Q: What does LDA give for PtIrW₄Nb₂ (Pm, No. 6)?
A: The volume is 15.6 Å³ per atom.

Q: What does PBE+rVV10L give for MoWSe₂Te₂ (P3m1, No. 156)?
A: The volume is 23.0 Å³ per atom.

Q: What does SCAN give for Ca2TeSe (P4/mmm) (1 + 1 superlattice)?
A: The volume is 29.5 Å³ per atom.

Q: What does GGA-PBE give for TiMn₂Co₄Sb (P4/nmm, No. 129) (2 + 2 superlattice)?
A: The volume is 13.0 Å³ per atom.

As measured, TiSrO3 (Pm-3m) has a volume of 11.91 Å³/atom (diffraction).
Q: What does GGA-PBE give for tausonite (TiSrO₃)?
A: The volume is 12.2 Å³ per atom.

Task: estimate the GGA-PBE result for LaTeBr (Pnma).
Answer: volume 30.8 Å³ per atom

Q: What does GGA-PBEsol give for InZnPS (R3m, No. 160)?
A: The volume is 22.6 Å³ per atom.

Task: estimate the GFN1-xTB (tight binding) result for CuPt-ordered Ga₂PAs.
Answer: volume 23.2 Å³ per atom

Task: estimate the SevenNet-l3i5 (machine-learned potential) result for SnAgNi₂ (Fm3̄m, No. 225).
Answer: volume 14.9 Å³ per atom

Q: What does PET-OMat-S (machine-learned potential) give for Nb₃Ta₃Sb₂ (R3̄, No. 148) (2 + 2 superlattice)?
A: The volume is 18.8 Å³ per atom.

Task: estimate the rVV10 result for ZrWSSe3 (P-3m1) (2 + 2 superlattice).
Answer: volume 22.9 Å³ per atom

Q: What does GFN1-xTB (tight binding) give for GeSi₃ (P3m1, No. 156)?
A: The volume is 22.6 Å³ per atom.

Q: What does LDA give for WGe₂ (I4/mmm, No. 139)?
A: The volume is 14.6 Å³ per atom.

Q: What does PET-OMat-S (machine-learned potential) give for LaGe₂ (P6/mmm, No. 191)?
A: The volume is 24.4 Å³ per atom.

In experiments on WO3 (P4/nmm), the volume is 13.83 Å³/atom (diffraction).
Q: What does LDA give for alpha-WO₃ (P4/nmm, No. 129)?
A: The volume is 13.6 Å³ per atom.

Q: What does MACE-MPA-0 (machine-learned potential) give for MgGeAsP (P4̄, No. 81) (2 + 2 superlattice)?
A: The volume is 23.9 Å³ per atom.